We ran SevenNet-0 (machine-learned potential) on tetragonal Sr6CTeCl6 [P4/mmm] and found that its atomic volume is 31.6 Å^3/atom. When hexagonal VCo3 intermetallic [P6_3/mmc] is calculated with MACE-MPA-0 (machine-learned potential), the atomic volume is 11.0 Å^3/atom. Measurements on VCo3 (P6/mmm) find a volume of 11.21 Å³/atom (diffraction). When monoclinic lead mercury selenide (Pb5HgSe6) [C2/m] (+1.5% (001) biaxial strain) is calculated with DFT (r2SCAN), the atomic volume is 28.9 Å^3/atom. When tetragonal barium iridium oxide (Ba2IrO4) [I4/mmm] (-0.8% (100) biaxial strain) is calculated with DFT (r2SCAN), the atomic volume is 15.2 Å^3/atom. When cubic YCoZn4 intermetallic [F-43m] (at p = 5 GPa) is calculated with rSCAN, the atomic volume is 14.6 Å^3/atom. When orthorhombic Rh5Al3 intermetallic [Cmmm] (+1% (010) biaxial strain) is calculated with HSE12, the atomic volume is 13.4 Å^3/atom. We ran SevenNet-0 (machine-learned potential) on trigonal zirconium nitride (Zr6N) [P-31m] (uniaxially strained by +0.5% along [11-20]) and found that its atomic volume is 21.3 Å^3/atom. We ran DFT (r2SCAN) on Au2ZnO4 [I41/a] and found that its atomic volume is 12.0 Å^3/atom. We ran LAK on hexagonal VB2 (-2.4% (0001) biaxial strain) and found that its atomic volume is 7.6 Å^3/atom. Experiment gives unstrained VB2 (P6/mmm) a volume of 7.82 Å³/atom (diffraction). When monoclinic La4As2SbBi [P2/m] (uniaxially strained by -2.4% along [100]) is calculated with DFT (r2SCAN), the atomic volume is 32.4 Å^3/atom. When LaNiSn2 [Cmcm] (+0.8% biaxial strain in the (001) plane) is calculated with DFT (r2SCAN), the atomic volume is 23.8 Å^3/atom. We ran SOGGA on orthorhombic Sn2HgCdCu4Te8 [Amm2] (at p = 4 GPa) and found that its atomic volume is 27.3 Å^3/atom. We ran DFT-PBEsol on monoclinic Zn3HgSSe3 [Cm] and found that its atomic volume is 23.0 Å^3/atom. When rhombohedral rubidium potassium lithium arsenide (RbK4LiAs2) [R-3m] is calculated with DFT-PBEsol, the atomic volume is 32.4 Å^3/atom. We ran hybrid DFT (HSE06) on Cs3RbO2 [P-4m2] and found that its atomic volume is 29.8 Å^3/atom. We ran AM05 on tetragonal copper gallium bromide (CuGaBr4) [I-4] and found that its atomic volume is 30.9 Å^3/atom. When orthorhombic CO [Pnma] (at p = 0.5 GPa) is calculated with rev-vdW-DF2, the atomic volume is 18.8 Å^3/atom. When orthorhombic lanthanum nickel lithium silicide (La2NiLiSi4) [Amm2] is calculated with DFT-PBEsol, the atomic volume is 18.2 Å^3/atom. When monoclinic strontium calcium nitride (SrCaN4) [C2] (at p = 2 GPa) is calculated with PET-OMAD-S (machine-learned potential), the atomic volume is 13.3 Å^3/atom. When tetragonal cadmium ruthenium nickel carbide (CdRuNi2C) [P4/mmm] is calculated with MACE-MPA-0 (machine-learned potential), the atomic volume is 12.3 Å^3/atom. We ran SevenNet-0 (machine-learned potential) on tetragonal Cu2BeGeO4 [I-4] and found that its atomic volume is 10.6 Å^3/atom. We ran PET-OMat-S (machine-learned potential) on hexagonal PbZr4C2Se [P-6m2] and found that its atomic volume is 17.7 Å^3/atom. When orthorhombic CdAuGa intermetallic [Pnma] is calculated with DFT-PBEsol, the atomic volume is 18.6 Å^3/atom. We ran DFT (r2SCAN) on monoclinic silver cadmium aluminum telluride (AgCdAlTe3) [Cm] (+0.8% (001) biaxial strain) and found that its atomic volume is 32.5 Å^3/atom.